Calculations on Ti2HfCN2 (space group P3m1, no. 156) (-4.5% biaxial strain in the (11-20) plane) with PBEsol yield a volume of 10 Å³ per atom.
With rev-vdW-DF2, we obtain for BiF5 (space group P63/mmc) a volume of 18 Å³ per atom. Measurements on BiF5 (I4/m) find a volume of 15.26 Å³/atom (diffraction).
With PET-MAD-S 1.6 (machine-learned potential), we obtain for silicon(IV) oxide (space group P6522, no. 179) (+0.75% uniaxial strain along [0001]) a volume of 18 Å³ per atom. In experiments on unstrained SiO2 (P3121), the volume is 12.56 Å³/atom (diffraction).
With optB88-vdW, we obtain for orthorhombic silicon(IV) sulfide a volume of 24 Å³ per atom. When it is measured, the volume is 24.65 Å³/atom (diffraction).
With PBEsol, we obtain for Sc2InAlN4 (space group P4/mmm, no. 123) a volume of 11 Å³ per atom.
Calculations on InGaAl4N6 (space group P3m1, no. 156) with PET-MAD-S 1.6 (machine-learned potential) yield a volume of 11 Å³ per atom.
Calculations on Si5GeP8 (space group Pm) with PET-OMAD-S (machine-learned potential) yield a volume of 20 Å³ per atom.
Calculations on Zr3Nb3CN5 (space group Cm, no. 8) with PBEsol yield a volume of 11 Å³ per atom.